Computed values

Crystal; Space group; System; observed; Method; Remark; Top optical phonon [cm-1]
La4PtSe3; Cmmm; -; -; PET-OMAD-S (machine-learned potential); without LO-TO splitting; 168
AuTl; Pnma; -; -; PBEsol; without LO-TO splitting; 114
CaYAg2Sn2; P-3m1; -; -; PBEsol; without LO-TO splitting; 197
Mg2ZnAl2; P2/m; -; -; PET-MAD-S 1.6 (machine-learned potential); "doubtful; without LO-TO splitting"; 346
CuAlSiO4; I-4; -; -; r²SCAN; without LO-TO splitting; 953
Pd5Au; P4/mmm; -; -; EAM (force field); without LO-TO splitting; 204
Ta4Mo3; C2/m; -; -; MACE-MPA-0 (machine-learned potential); without LO-TO splitting; 229
SrAu3Ga2; P6/mmm; -; -; PBEsol; without LO-TO splitting; 197
Sr2CaAl7; P-4m2; -; -; PBEsol; without LO-TO splitting; 350
Ag3Ni; P4/mmm; -; -; EAM (force field); without LO-TO splitting; 207
PdNi2CuIn6; Pm; -; -; SevenNet-0 (machine-learned potential); without LO-TO splitting; 187
strontium lanthanum gallate; I4mm; -; SrLaGaO4 (alloy, I4/mmm): highest zone-centre phonon 663.2 cm⁻¹ (300 K, infrared reflectance fit); r²SCAN; without LO-TO splitting; 653
Cr3As; Pm-3n; -; -; MACE-MPA-0 (machine-learned potential); without LO-TO splitting; 264
Pd12AuPb3; P4/mmm; -; -; PET-OMat-S (machine-learned potential); without LO-TO splitting; 178
C7H10O5; P2_1; pressurized to 6 GPa; -; r²SCAN+D3(BJ); without LO-TO splitting; 3249
TiMo5Ir2; P-4m2; -; -; MACE-MPA-0 (machine-learned potential); without LO-TO splitting; 226
Ti5Ir6Cu; Immm; -; -; MACE-MPA-0 (machine-learned potential); without LO-TO splitting; 282
LaCuGe; P-6m2; -; -; MACE-MPA-0 (machine-learned potential); without LO-TO splitting; 180
La4GeZrO10; Amm2; -; -; MACE-MPA-0 (machine-learned potential); without LO-TO splitting; 654
ordered Hg0.25Zn0.75Se; P-4m2; -; -; PET-OMat-S (machine-learned potential); without LO-TO splitting; 216
Sc6Al2O; Fm-3m; -; -; r²SCAN; without LO-TO splitting; 436
Sc2InTe; P6_3/mmc; -; -; PET-OMat-S (machine-learned potential); without LO-TO splitting; 223
HfZnGa; P63/mmc; -; -; PET-OMat-S (machine-learned potential); without LO-TO splitting; 240
ordered Mo3Sn0.5Si0.5; P4/mmm; -; -; PET-OMAD-S (machine-learned potential); without LO-TO splitting; 291
Ti5MoFe6; Immm; -; -; SevenNet-l3i5 (machine-learned potential); without LO-TO splitting; 276
NiAl7; I4/mmm; -; -; MACE-MPA-0 (machine-learned potential); without LO-TO splitting; 324
TiRhAgAl; I-4m2; -; -; PBEsol; without LO-TO splitting; 321
Ba2CuH6; I4/mmm; -; -; SevenNet-0 (machine-learned potential); without LO-TO splitting; 1367
BaBi; P6_3/mmc; -; -; PBEsol; without LO-TO splitting; 95
K4Cu2PSb; Amm2; -; -; r²SCAN; without LO-TO splitting; 362
SmIn2O4Cl; P4/mmm; -; -; SevenNet-l3i5 (machine-learned potential); without LO-TO splitting; 537
In5N3As2; C2; -; -; PBEsol; without LO-TO splitting; 506